1. Bi3SbTe6 in Pm, sheet, 2 layers: DFT-LDA E_vac − E_VBM 5.29 eV
2. zinc-blende gallium(III) arsenide in F-43m, #216, Bi substitutional on As, on 1 of 16 sublattice sites: DFT (PBEsol) lattice constant a 5.703 angstrom, mean distance between the dopant and its 4 nearest neighbours 2.650 angstrom, ΔV_atom/V_atom 2.148 %
3. GeSi in P3m1, #156, neutral Ge-site vacancy (site 2 of 4), 32-atom simulation cell: DFT (PBEsol) theoretical highest occupied to lowest unoccupied eigenvalue gap 0.000 eV
4. GST-124 (GeSb2Te4) in R3m, #160, 2D form, layer number N = 1: rev-vdW-DF2 (remark: doubtful) CBM depth below vacuum 4.93 eV
5. MoSeTe in R3m, #160, 2D form, layer count 3: PBE+D3(BJ) ⟨dNN⟩ 2.599 angstrom, geometric thickness (center to center of the outermost atoms) 16.76 angstrom, average spacing between neighboring layers 6.632 angstrom
6. chalcopyrite BeSiAs2 in I-42d, (110) surface, 7.5 Å film: WC (remark: doubtful: it includes the strain energy of another functional's geometry) surface energy σ 0.99 J/m^2
7. CdTiO3 in R32: GW (G0W0@PBE) theoretical energy band gap 3.25 eV; vs experiment: CdTiO3 (phase not stated): band gap = 2.8 eV
8. chalcopyrite AGS (1 1 0) surface, 10.0 Å thick layer: DFT (PBEsol) CBM depth below vacuum 4.31 eV
9. GeSi5N8 in Pm, O substituting for N (site 6 of 8), 1 in 16: SevenNet-l3i5 (machine-learned potential) substitutional energy -0.85 eV
10. As4AuPt3Sr4 in P63/mmc, #194: MACE-MPA-0 (machine-learned potential) second-order elastic constant C44 28.29 GPa, highest phonon frequency at q = 0 for the cell used in the calculation 195.7 cm^-1, mixing enthalpy with respect to P63/mmc SrPtAs and P63/mmc SrAuAs -0.762 meV atom⁻¹
11. Sc3C2F in P-3m1, (11-20) surface, 6.6 Å film: rSCAN CBM depth below vacuum 2.46 eV
12. Hf3Se3Te5Zr in Cm, #8: r2SCAN+D3(BJ) volume per atom 29.1 A^3/atom
13. Au3RbSe2 in P-3m1, #164: DFT (PBE) theoretical max. energy gap near EF 1.710 eV, theoretical highest occupied to lowest unoccupied eigenvalue gap 1.710 eV
14. Al4As2Ga3InP6 in Pm, #6: PBE+D3 directionally averaged hole effective mass (harmonic mean) 0.225 m0
15. Hf2SeTe3 in P3m1, #156: DFT-LDA (remark: doubtful: it includes the strain energy of another functional's geometry) mixing enthalpy with respect to P-3m1 HfSe2 and P-3m1 HfTe2 6.349 meV atom⁻¹
16. HgTe in F-43m, (110) surface, 13.8 Å film: DFT (PBE) E_vac − E_VBM 4.81 eV; vs experiment: HgTe (F-43m): ionisation energy = 5.5 eV (photoelectric threshold)
17. Hg2S4SeZn3 (0 1 0) surface in Imm2, #44, 4.0 Å thick layer: HSE06 hybrid DFT E_vac − E_VBM 5.79 eV
18. Ruddlesden-Popper dibarium stannate (0 0 1) surface, 13.2 Å thick layer: DFT-LDA surface energy σ 0.63 J/m^2
19. WSiC2 in P3m1, neutral W-on-Si antisite (site 1 of 2), 32-atom cell: DFT (PBEsol) DOS near EF (about ±0.4 eV) 0.344 states/eV per atom
20. Rh, (111) film, about 9 Å thick, with Pt for the outermost Rh: DFT (PBE) DOS near EF (about ±0.2 eV) 1.622 states/eV per atom
21. AlGaInN3 in P3m1, #156, neutral Ga-site vacancy, -1.5% biaxial strain in the (0001) plane of the ordered structure, 24-atom supercell, referenced to the pure elements: DFT (PBEsol) (remark: doubtful: it includes the strain energy of another functional's geometry) E_f 6.97 eV
22. indium(III) antimonide (InSb) in Imm2, #44: SevenNet-0 (machine-learned potential) volume per atom 28.4 A^3/atom; vs experiment: InSb (F-43m): volume = 33.98 Å³/atom (diffraction)
23. AgAu6 in C2/m, #12: EAM (force field) lowest q = 0 optical phonon frequency ν_opt (minus sign if imaginary) 57.90 cm^-1
24. GeSb2Se4 in R-3m, #166: DFT (PBEsol) volume per atom 23.5 A^3/atom